1. tetragonal ordered Sr0.5Ba0.5HfO3 [P4/mmm]: r²SCAN volume per atom 14.1 Å³ per atom
2. trigonal Ni3AgCu2 [P3m1]: PBEsol volume per atom 11.8 Å³ per atom
3. orthorhombic MgV2O5 [Cmcm], at 12 GPa: r²SCAN volume per atom 11.5 Å³ per atom
4. SrCu2SiS4 [P-42c], at 3 GPa: PET-OMat-S (machine-learned potential) volume per atom 20.6 Å³ per atom
5. trigonal ZrW2S4Se2 [P-3m1]: GFN1-xTB (tight binding) volume per atom 18.7 Å³ per atom
6. MgSc2SnO6 [P-3m1]: MACE-MPA-0+D3(BJ) (machine-learned potential) volume per atom 12.9 Å³ per atom
7. cubic NdMg2La [Fm-3m]: PBEsol (remark: not the ground state) volume per atom 29.3 Å³ per atom
8. chalcopyrite copper aluminum diselenide, (100) in-plane biaxial strain of +3%: MS-B86bl volume per atom 22.4 Å³ per atom [expt.: unstrained CuAlSe2 (I-42d): volume 21.54 Å³/atom (diffraction)]
9. Sn7Si2C3 [P3m1]: MACE-MPA-0 (machine-learned potential) volume per atom 21.8 Å³ per atom
10. monoclinic ordered In0.6Al0.4Sb0.6As0.4 [Cm], at 0.5 GPa: r²SCAN volume per atom 29.6 Å³ per atom
11. K3AuSn4 [Pmmn], at 2 GPa: PBEsol volume per atom 31.9 Å³ per atom
12. rhombohedral La2NiVO6 [R-3], at 3 GPa: r²SCAN volume per atom 11.6 Å³ per atom
13. rhombohedral GeSi8C [R3m], ε_[11-20] = -1.5%, uniaxial: SevenNet-l3i5 (machine-learned potential) volume per atom 18.6 Å³ per atom
14. cubic BeTe (beryllium telluride) [F-43m], ε_[110] = +2.4%, uniaxial: GFN1-xTB (tight binding) volume per atom 21.7 Å³ per atom
15. CsMgBiCl6 [P312], at 3 GPa: vdW-DF-C09 volume per atom 28.2 Å³ per atom
16. tetragonal Ba4Rh2Au2CN [I4/mmm]: MACE-MPA-0 (machine-learned potential) volume per atom 26.6 Å³ per atom
17. Ni2AuIn2 [P3m1], at 16 GPa: HSE06 volume per atom 15.2 Å³ per atom
18. monoclinic Ag2ZnSiSe2Te2 [C2], ε_[100] = +2%, uniaxial: PET-MAD-S 1.6 (machine-learned potential) volume per atom 27.0 Å³ per atom
19. orthorhombic RbAlS2 [Ama2]: PET-OMat-S+D3(BJ) (machine-learned potential) volume per atom 30.5 Å³ per atom
20. A15 Cr3Ru: HSEsol volume per atom 11.6 Å³ per atom
21. LiZn2ScO4 [I-42m]: r²SCAN volume per atom 12.0 Å³ per atom
22. trigonal Pb3SnCd2Te6 [P-3m1], P-3m1-ordered, unlike-pair fraction 0%: MACE-MPA-0 (machine-learned potential) volume per atom 32.6 Å³ per atom
23. rhombohedral AgNi7 [R-3m]: r²SCAN volume per atom 11.5 Å³ per atom
24. tetragonal PbTaNO2 [P4mm]: r²SCAN volume per atom 13.8 Å³ per atom
25. tetragonal NbNiGe [P4/nmm]: PBEsol volume per atom 14.0 Å³ per atom
26. tetragonal Hf2VRu [P4/mmm]: PBEsol (remark: not the ground state) volume per atom 16.8 Å³ per atom
27. monoclinic Fe5Ni2 [C2/m]: MACE-MPA-0 (machine-learned potential) volume per atom 11.7 Å³ per atom
28. Nb3Mo2Ru5 [P4/mmm]: r²SCAN volume per atom 15.4 Å³ per atom
29. rhombohedral MnAgCu2 [R-3m], at 10 GPa: r²SCAN volume per atom 13.0 Å³ per atom
30. tetragonal ordered Ta0.5Nb0.5Sn2 [I422]: r²SCAN volume per atom 22.4 Å³ per atom
31. monoclinic PbGe4S2Te3 [Cm]: SevenNet-l3i5 (machine-learned potential) volume per atom 27.1 Å³ per atom
32. trigonal Ga3NAs2 [P3m1]: r²SCAN volume per atom 18.8 Å³ per atom